DFT results

HSE06 run on MoSi2-type Au2Al (space group I4/mmm) finished: average volume per atom = 16.4 A^3/atom
HSE06 run on RbScSeS (space group Pm, No. 6), 1 + 1 superlattice finished: mean S–neighbor distance (3 nearest neighbors) = 2.640 Å, mean Se–neighbor distance (3 nearest neighbors) = 2.723 Å
PBEsol run on tetragonal scheelite BiVO4 (space group I41/a) finished: average volume per atom = 12.6 A^3/atom [lab value: BiVO4 (Pbcn): volume 13.44 Å³/atom (diffraction)]
LDA run on Sc6SiGeS4 (space group Pmmn), 2 + 2 superlattice finished: D(E) averaged from about 0.4 eV below to about 0.4 eV above EF = 0.339 states/eV per atom
PET-OMat-S+D3(BJ) (machine-learned potential) run on HfSSe, 2D sheet, two layers, parallel, Se over S finished: interlayer binding energy of the bilayer = 0.246 J/m²
PBEsol run on YSi2 (space group P6/mmm, No. 191) finished: average volume per atom = 18.6 A^3/atom [lab value: volume 17.71 Å³/atom (diffraction)]
PBEsol run on LaYTa2O8 (space group Cm, No. 8), 2 + 2 superlattice finished: average volume per atom = 13.2 A^3/atom
HISS run on CoCu2 (space group Cmcm, No. 63) finished: magnetic moment = 0.65 Bohr magnetons per atom
PBEsol run on La2Ni2SnSiN2 (space group P21/m), 2 + 2 superlattice finished: D(E) averaged from about 0.4 eV below to about 0.4 eV above EF = 0.427 states/eV per atom
PBEsol run on BaLi2O2 (space group I41/amd) finished: electron effective mass m* = 0.43 m0
r²SCAN run on Hf2AuAl (space group I4/mmm, No. 139) finished: cell parameter a = 4.242 Å, c = 8.279 Å, density ρ = 12.95 g cm⁻³, mean NN distance = 2.963 Å, mean Al–neighbor distance (12 nearest neighbors) = 2.975 Å
LC-ωPBE run on SrCdSb2 (space group P4/nmm, No. 129) finished: average volume per atom = 28.9 A^3/atom
PET-OMAD-S (machine-learned potential) run on Zr2Ta2Pt4SiGe3 (space group P1, No. 1), 2 + 2 superlattice finished: Hill shear modulus = 69.01 GPa, VRH Young's modulus = 184.6 GPa, Poisson's ratio (Voigt–Reuss–Hill average) = 0.338, isotropic aggregate VP = 4.550 km s⁻¹, polycrystalline shear wave velocity = 2.253 km s⁻¹, Debye temperature ΘD from the average sound velocity = 298.9 K
LDA run on CaPd2GeSi (space group I4mm, No. 107) finished: calculated bandgap = 0.00 eV
r²SCAN run on VCrB2 (space group C2/m, No. 12), 4 + 4 superlattice finished: density ρ = 6.015 g cm⁻³, mean NN distance = 1.971 Å, cell parameter a = 7.919 Å, b-axis lattice constant = 2.972 Å, c = 11.69 Å, angle β between the conventional lattice vectors a and c = 90.05 deg
r²SCAN run on MgCdTeSe (space group P4/mmm), 1 + 1 superlattice finished: formation enthalpy = -0.81 eV per atom
SevenNet-0 (machine-learned potential) run on MnNiN (space group P2_12_12, No. 18), 2 + 2 superlattice finished: average volume per atom = 9.8 A^3/atom
MACE-MPA-0 (machine-learned potential) run on Hf4C2TeSe (space group R3m), 1 + 1 superlattice finished: Hill shear modulus = 92.19 GPa, VRH Young's modulus = 233.6 GPa, c11 = 290.4 GPa, c12 = 107.6 GPa, c13 = 107.2 GPa, c33 = 278.6 GPa
LDA run on NbCd3 (space group Pm-3m, No. 221) finished: D(E) averaged from about 0.4 eV below to about 0.4 eV above EF = 0.457 states/eV per atom
DD-r2SCANH run on PNBr2 (space group Cmc2_1, No. 36) finished: calculated bandgap = 6.40 eV
v2-sregTM run on Ag3Au3Sn2 (space group Pmm2, No. 25), 1 + 1 superlattice finished: reflectance at 589 nm = 74.70 %, index of refraction at 589 nm = 1.940, extinction coefficient κ (λ = 589 nm) = 4.694, index of refraction at 193 nm = 1.148, extinction coefficient κ (λ = 193 nm) = 1.613
PBEsol run on Nb4Co4InGa (space group P4/m, No. 83), 1 + 1 superlattice finished: average volume per atom = 14.4 A^3/atom
WC run on Sr3Ca3Sn2O (space group P3m1, No. 156), 1 + 1 superlattice (remark: doubtful: the average over energy may be far from the value at the Fermi level itself, and can even change the other way) finished: D(E) averaged from about 0.4 eV below to about 0.4 eV above EF = 0.311 states/eV per atom
PBEsol run on ScTiAu2 (space group Pmm2), 3 + 3 superlattice finished: mean Sc–neighbor distance (12 nearest neighbors) = 2.975 Å
LDA run on Pd4NiCu3 (space group P4/mmm, No. 123) finished: average volume per atom = 12.5 A^3/atom
r²SCAN run on Zr8Co2IrPt (space group P422, No. 89), 1 + 1 superlattice finished: density ρ = 8.822 g cm⁻³, mean NN distance = 2.761 Å, cell parameter a = 6.468 Å, c = 5.555 Å, mean Pt–neighbor distance (10 nearest neighbors) = 2.793 Å, mean Ir–neighbor distance (10 nearest neighbors) = 2.761 Å
LDA run on LiLa2AuO2TeS (space group Pm), 2 + 2 superlattice finished: electron effective mass m* = 0.34 m0
PBEsol run on Fe4Ti2SiGe (space group P4/nmm, No. 129), 2 + 2 superlattice finished: average volume per atom = 11.4 A^3/atom
PBEsol run on Pd4CoNi (space group P4/nmm, No. 129) finished: formation enthalpy = 0.01 eV per atom
RS-DDH run on delafossite CuInO2 finished: calculated bandgap = 2.05 eV
MACE-MPA-0 (machine-learned potential) run on Cs3CuAgI (space group Pmma, No. 51), 2 + 2 superlattice finished: formation enthalpy = -0.37 eV per atom
PBEsol run on La2Rh4Si4ON (space group P4/mmm), 1 + 1 superlattice finished: D(E) averaged from about 0.4 eV below to about 0.4 eV above EF = 0.395 states/eV per atom